Computed values

Formula & Symmetry & Case & Method & Remark & Result & measured \\
\hline
Cu (copper) & - & - & DFT-r2SCAN & - & average volume per atom 11.5 Å3/atom & volume 11.58 Å³/atom (diffraction) \\
ZrSiO$_{4}$ (zirconium silicate) & No. 216 & - & DFT-PBE & doubtful & direction-averaged hole mass m$_{h}$ (harmonic mean) 2.126 mₑ & - \\
Hg3Zn5O8 & Pm & on the lattice of Cd3Zn5O8 & DFT-PBE & - & avg. NN distance r$_{NN}$ 2.025 angstrom; average Hg-site bond length (4 nearest neighbors) 2.266 angstrom & - \\
Ti$_{3}$VC$_{2}$N$_{2}$ & No. 160 & -4.5% biaxial strain in the (0001) plane & DFT-PBEsol & - & cell parameter a 2.847 angstrom; lattice parameter c 30.03 angstrom; volumetric mass density 5.828 g cm⁻³; avg. NN distance r$_{NN}$ 2.055 angstrom; minimum first-shell distance around Ti 2.058 angstrom; longest Ti–neighbour distance in the first coordination sphere 2.098 angstrom & - \\